* Ba4Ga4SnSe12 (P-42_1c, #114): r2SCAN+rVV10 B_0 36 GPa
* phenacite-type Zn2GeO4: r2SCAN, from the elastic constants v_L (polycrystal) 5.83 km s⁻¹, polycrystalline transverse sound velocity 2.50 km s⁻¹, θ_D from the elastic constants C_ij 349 K
* Ga5N3S3 (Pmm2): r2SCAN+rVV10 crystal density 4.94 g/cm^3, energy relative to competing phases 125 meV atom⁻¹, atomization energy per atom 4.16 eV atom⁻¹
* YBiV2O8 (I-4m2, #119): DD-r2SCANH with spin-orbit coupling calculated electronic band gap 4.59 eV; vs observed: Bi0.5Y0.5VO4 (alloy, I41/amd): band gap 2.7 eV (diffuse reflectance onset)
* AgInTeS (I212121): an optimally tuned hybrid (PBE-based, with a spin-orbit correction) calculated optimally tuned hybrid-functional separation between the lowest direct gap and the fundamental gap 0.00 eV
* ScW2 (Fd-3m, #227), spin-orbit: if heavy: the bands' velocities (r2SCAN, with PBEsol's spin-orbit correction) r2SCAN plasma energy including any spin-orbit correction 4.86 eV
* Cd4Te3S (R3m, #160): a calculation of effective masses (r2SCAN on HSE06's structure, without spin-orbit coupling) electron DOS mass 0.12 m₀, density of states effective mass of holes m_dh 1.51 m₀, mean hole effective mass m_h* 0.73 m₀, minimum CB to CB+1 separation ΔE_min around the CBM 1.36 eV, electron effective mass in the lightest direction 0.12 m₀, maximum directional electron effective mass 0.13 m₀
* Y5Pt2O12 (C2/m, #12): DFT (r2SCAN) mean atomic volume 13.3 A^3/atom